Calculated properties

alpha-PbO [P4/nmm] / LDA / electron band mass 0.32 m0
Hf2WMo3N6 [P3m1], +1.6% uniaxial strain along [0001] / r²SCAN / lattice constant a 2.912 Å / c-axis lattice parameter 17.45 Å / mass density 11.83 g/cm³ / mean nearest-neighbour distance 2.211 Å / shortest W–neighbor distance in the first coordination shell 2.200 Å / maximum first-shell W–neighbour separation r_max 2.206 Å
hexagonal CSn [P6₃mc, no. 186] / PET-MAD-S 1.6 (machine-learned potential) / atomic volume 16.1 Å³/atom
monoclinic CMo₅N₇Ti₃ [Cm, no. 8], (010) in-plane biaxial strain of +3.6% / PET-OMAD-S (machine-learned potential) / strain-induced change in total energy 50.42 meV per atom / mean in-plane stress (negative in compression) 22.08 GPa
melonite (NiTe₂) / rev-vdW-DF2 / density of states within about 0.2 eV of the Fermi energy 0.561 states/eV per atom / average Fermi velocity 5.774 10⁵ m/s
hexagonal C₂SiTi [P6₃mc, no. 186], -1.5% strain applied along the [1-100] axis / SevenNet-l3i5 (machine-learned potential) / atomic volume 11.8 Å³/atom
β-ClCs, at a pressure of 1 GPa / PET-MAD-S 1.6+D3(BJ) (machine-learned potential) / atomic volume 39.4 Å³/atom; vs experiment: ClCs (Fm-3m) at ambient pressure: volume = 43.24 Å³/atom (diffraction)
w-BN [P6₃mc, no. 186] / LDA / average high-frequency dielectric constant 4.606; vs experiment: BN (phase not stated): electronic permittivity = 4.5
beta-quartz GeO₂ / r²SCAN+rVV10 / calculated bandgap energy 3.37 eV; vs experiment: GeO2 (rutile, P42/mnm): optical gap = 5.35 eV (direct-allowed transition)
trigonal Mo₂NbSe₈W [P3m1, no. 156], at a pressure of 2 GPa / PBE+D3(BJ) / change in cell volume -3.456 %
betaII-Li₃O₄V, +0.8% strain applied along the [010] axis / PBE / lowest zone-center optical phonon frequency (negative if imaginary) 141.2 1/cm / average high-frequency dielectric constant 3.175 / directionally averaged long-wavelength refractive index 1.782
cubic BaO₆SrTi₂ [Fm-3m, no. 225], +1.5% strain applied along the [111] axis / PBEsol / lattice constant a 7.886 Å / mass density 5.644 g/cm³ / mean nearest-neighbour distance 2.131 Å / shortest Ba–neighbor distance in the first coordination shell 2.771 Å / maximum first-shell Ba–neighbour separation r_max 2.805 Å / average strain perpendicular to the loading direction -0.337 %